DFT results

According to r2SCAN, VIr3 (space group P63/mmc) has an average volume per atom of 13.8 Å^3/atom. Experiment gives VIr3 (Pm-3m) a volume of 13.85 Å³/atom (diffraction).

At the HSE06 level, Ga6PSb5 (space group C2) shows an average volume per atom of 27.3 Å^3/atom.

According to r2SCAN+D4, LuSbI6 (space group C2) has an average volume per atom of 42.5 Å^3/atom.

According to r2SCAN+D3(BJ), US2Cl2 (space group R-3m) has an average volume per atom of 27.5 Å^3/atom.

At the PET-MAD-S 1.6+D3(BJ) (machine-learned potential) level, Cd3HgS2Te2 (space group P3m1) shows an average volume per atom of 29.6 Å^3/atom.

At the PBEsol level, CaY2O2 (space group I4/mmm) shows an average volume per atom of 25.4 Å^3/atom.

At the MACE-MPA-0 (machine-learned potential) level, Cs2RbMnO4 (space group Imm2) shows an average volume per atom of 23.8 Å^3/atom.

According to r2SCAN+D3(BJ)-ATM, TiNbCAs (space group P-3m1) has an average volume per atom of 13.7 Å^3/atom.

According to PET-MAD-S 1.6 (machine-learned potential), SrZn2F6 (space group C2/m) has an average volume per atom of 14.6 Å^3/atom.

At the vdW-DF3-opt1 level, La10ZnAgPb6 (space group P-31m) shows an average volume per atom of 31.1 Å^3/atom.

According to MACE-MPA-0 (machine-learned potential), U2SiGeO8 (space group I-4) has an average volume per atom of 11.9 Å^3/atom.

At the PET-OMAD-S (machine-learned potential) level, BeZnS2 (space group Pmc21) shows an average volume per atom of 16.6 Å^3/atom.

According to LDA, Ca2AlSi (space group Amm2) has an average volume per atom of 24.6 Å^3/atom.

According to r2SCAN, YScO4 (space group Cm) has an average volume per atom of 11.8 Å^3/atom.

According to HSE06, Cs3RbTeSSe4 (space group Cm) has an average volume per atom of 39.6 Å^3/atom.

According to r2SCAN, NbVMo2B4 (space group Amm2) has an average volume per atom of 10.3 Å^3/atom.

At the PBEsol level, Zr2AlSi2 (space group Immm) shows an average volume per atom of 16.9 Å^3/atom.

At the r2SCAN level, LaAg2Al2 (space group Fmmm) shows an average volume per atom of 21.5 Å^3/atom.

At the r2SCAN level, RhGa4 (space group P-421c) shows an average volume per atom of 16.1 Å^3/atom.

At the PBEsol level, D03 Fe3Si shows an average volume per atom of 10.6 Å^3/atom. In the lab, it shows a volume of 11.34 Å³/atom (diffraction).

According to r2SCAN-L, NbW (space group Cmmm) has an average volume per atom of 16.9 Å^3/atom.

According to PBEsol, Sc5Bi4Te (space group I4/mmm) has an average volume per atom of 25.9 Å^3/atom.

At the PBEsol level, Ca3Zn4 (space group Immm) shows an average volume per atom of 23.4 Å^3/atom.

According to SevenNet-l3i5 (machine-learned potential), Ni3Ge2 (space group R-3m) has an average volume per atom of 13.2 Å^3/atom.